How well do first-principles methods describe ZrO2 (Fm-3m)?

Density. Calculations give 6.52 g/cm³ with LDA. Measurements give 5.89 g/cm³ (cubic, single crystal), 5.9 g/cm³ (cubic, stabilised with CaO) and 6.09 g/cm³ (cubic, approximate).

C11. Calculations give 543.9 GPa with vdW-DF-cx+U, 586.1 GPa with LDA and 529.9 GPa with PBE. In the lab it is 410 GPa (cubic, single crystal).

Lattice constant a. Calculations give 5.007 Å with LDA. Measurements give 5.08 Å (fluorite), 5.117 Å (cubic fluorite, high-temperature phase) and 5.09 Å (fluorite, 298 K).

Volume. Calculations give 10.93 Å³/atom with r²SCAN+rVV10, 10.46 Å³/atom with LDA, 10.84 Å³/atom with AM05, 10.92 Å³/atom with vdW-DF-cx+U and 11.39 Å³/atom with CHGNet 0.3.0 (machine-learned potential). In the lab it is 10.99 Å³/atom (diffraction) and 11.34 Å³/atom (diffraction).

Poisson's ratio. Calculations give 0.311 with vdW-DF-cx+U and 0.307 with LDA. Measurements give 0.31 (cubic, 298 K).

Young's modulus. Calculations give 314 GPa with LDA, 285.3 GPa with vdW-DF-cx+U and 300.1 GPa with PBE. In the lab it is 200 GPa (cubic, ceramic, 293 K) and 210 GPa (cubic).

C44. Calculations give 73.55 GPa with LDA, 74.11 GPa with PBE and 65.27 GPa with vdW-DF-cx+U. Experiment gives 60 GPa (cubic, single crystal, Y2O3-stabilised, 4-20 wt% Y2O3).

C12. Calculations give 112.9 GPa with LDA, 105.3 GPa with vdW-DF-cx+U and 92.82 GPa with PBE. Experiment gives 110 GPa (cubic, single crystal, Y2O3-stabilised, 4-20 wt% Y2O3).

Band gap. Calculations give 3.37 eV with LDA, 3.49 eV with PW91, 3.49 eV with PBE, 3.88 eV with r²SCAN+rVV10, 3.32 eV with AM05, 3.60 eV with TPSS and 3.35 eV with vdW-DF-cx+U. Experiment gives 5.8 eV (cubic fluorite, indirect).